Formula & Symmetry & Case & Functional & Remark & Result & experiment \\
\hline
Sr3Ti2SnO9 & P4/mmm & -1.6% uniaxial strain along [001] & MACE-MPA-0 (machine-learned potential) & - & volume 13 Å3/atom & - \\
MgPt & R$\bar{3}$m & - & r²SCAN & - & ρ$_{calc}$ 11.36 g/cc; mean nearest-neighbour distance 2.710 Å; cell parameter a 2.970 Å; c-axis length 12.59 Å; d$_{min}$(Pt–any atom) 2.710 Å & - \\
anatase hafnium oxide & - & - & LDA & - & volume 14 Å3/atom & HfO2 (P21/c): volume 11.53 Å³/atom (diffraction) \\
TiWAl10 & P312 & - & rSCAN & - & maximum local spin moment 0.772 μB & - \\
Mo2Se3Te & Pmn21 & - & TPSS & doubtful: it includes the strain energy of another functional's geometry & heat of formation -0.6 eV atom⁻¹ & - \\
Cu$_5$NiSn$_2$ & Pm & under uniaxial strain of +0.8% in the [001] direction & GGA-PBEsol & - & maximum first-shell Cu–neighbour separation r$_{max}$ 2.878 Å; mean transverse normal strain -0.267 % & - \\
Si$_2$GeSn & P3m1 & under uniaxial strain of +1.5% in the [0001] direction & LDA & - & near-Fermi-level density of states (DOS, window half-width ≈ 0.2 eV) 0.111 states/eV per atom; E$_{strain}$ 2.272 meV atom⁻¹; uniaxial stress (tension positive) 2.079 GPa & - \\
InGaBN3 & Cm & - & HSE06@PBE & - & calculated bandgap 2.4 eV & - \\
Tl2VCS & P-6m2 & - & RPBE & doubtful: it includes the strain energy of another functional's geometry & heat of formation 0.3 eV atom⁻¹ & - \\
silica & P2$_1$3 & - & LDA & - & conduction-band effective mass 0.54 m_e & SiO2 (amorphous): electron mass 0.5 m_e (film, tunnelling effective mass, thermally grown thin oxide, Fowler-Nordheim tunnelling) \\
SnGe$_2$Si$_7$ & R3m & biaxially strained by +0.75% in the (0001) plane & PET-MAD-S 1.6 (machine-learned potential) & - & E$_{strain}$ 1.234 meV atom⁻¹; ⟨σ$_∥$⟩ (tension positive) 1.215 GPa & - \\
GeSi$_3$O$_8$ & P3 & biaxially strained by +1% in the (10$\bar{1}$0) plane & rigid-ion Morse (force field) & - & volume 18 Å3/atom & - \\
lead iodide & - & free-standing 2D crystal & PET-OMAD-S (machine-learned potential) & - & heat of formation -0.8 eV atom⁻¹ & - \\
Sc$_2$GaAlO$_6$ & Cm & - & LAK & doubtful & harmonic mean of the directional hole effective masses 1.855 m_e & - \\
L10 PtZn & - & - & r²SCAN & - & near-Fermi-level density of states (DOS, window half-width ≈ 0.2 eV) 0.204 states/eV per atom; avg. Fermi velocity v$_F$ 12.28 10⁵ m/s & - \\
Cu$_2$InGaO$_4$ & P$\bar{3}$m1 & - & r²SCAN+D3(BJ) & doubtful & harmonic mean of the directional hole effective masses 3.074 m_e & - \\
Cd2ZnTe3 & Imm2 & - & GGA-PBEsol & - & volume 32 Å3/atom & - \\
cubic rubidium hexafluorosilicate & - & under uniaxial strain of +1% in the [001] direction & GGA-PBE & without LO-TO splitting & highest phonon wavenumber at q = 0 (without LO–TO splitting) 686 cm^-1 & unstrained Rb2SiF6 (Fm-3m): highest zone-centre phonon 732 cm⁻¹ (powder, infrared absorption in Nujol mull) \\
magnesium telluride & P6$_3$mc & - & GGA-PBEsol & without LO-TO splitting & highest phonon wavenumber at q = 0 (without LO–TO splitting) 276 cm^-1 & - \\
Na$_3$LiI$_4$ & P$\bar{4}$3m & - & PW91 & - & min. optical phonon freq. at Γ (imag. as negative) -27.85 cm^-1 & - \\
Pd$_5$Hg & P3m1 & - & optB88-vdW & - & calculated bandgap 0.0 eV & - \\
antimony trisulfide & R$\bar{3}$m & biaxially strained by -2.4% in the (0001) plane & PET-OMat-S+D3(BJ) (machine-learned potential) & without LO-TO splitting & highest phonon wavenumber at q = 0 (without LO–TO splitting) 304 cm^-1 & - \\
ZrTiI8 & C2 & - & GGA-PBE & doubtful & conduction-band effective mass 3.34 m_e & - \\
Mn$_2$SSe & P4mm & - & PBE+D3(BJ) & - & heat of formation -0.5 eV atom⁻¹ & - \\
potassium niobate & Amm2 & - & GGA-PBEsol & - & volume 13 Å3/atom & volume 12.94 Å³/atom (diffraction) \\
SrBaZr$_2$O$_6$ & Amm2 & - & SevenNet-0+D3(BJ) (machine-learned potential) & - & min. optical phonon freq. at Γ (imag. as negative) -29.73 cm^-1 & - \\
ReNbTe4 & P3m1 & - & rev-vdW-DF2 & - & magnetic moment per atom 0.1 μB per atom & - \\
CsCl-type CoGa & - & under uniaxial strain of -2.4% in the [110] direction & GGA-PBE & - & volume 12 Å3/atom & unstrained CoGa (Pm-3m): volume 11.98 Å³/atom (diffraction) \\
ScGe2SbS5 & P3m1 & - & LDA & - & conduction-band effective mass 0.75 m_e & - \\
rock-salt TiC & Fm-3m & - & GGA-PBE & - & elastic constant C$_{44}$ 168.4 GPa; isotropic Poisson ratio (VRH) 0.212; longitudinal wave velocity of the polycrystalline aggregate 10.02 km/s; speed of sound (shear waves, polycrystal) 6.051 km/s; Θ$_D$ (elastic) 919.5 K & C44 180.9 GPa (single crystal, 298 K), Poisson's ratio 0.19, longitudinal speed of sound 10.09 km/s (ceramic, 96% dense, pulse-echo ultrasonic), transverse speed of sound 6.1 km/s (ceramic, 96% dense, pulse-echo ultrasonic), Debye temperature 940 K (from elastic constants, per gram-atom of alloy) \\
WMoS$_2$Se$_2$ & P3m1 & biaxially strained by -1.2% in the (0001) plane & PBE+D3(BJ) & - & calculated bandgap 0.7 eV & WMoS2Se2 (alloy, P63/mmc): optical gap 1.74 eV (nanostructure, UV-Vis absorbance) \\
Mg$_5$S$_4$Se & R3m & - & GGA-PBEsol & - & ρ$_{calc}$ 2.351 g/cc; mean nearest-neighbour distance 2.455 Å; cell parameter a 4.033 Å; c-axis length 49.45 Å; average distance from the Mg site to its 4 nearest neighbors 2.471 Å & - \\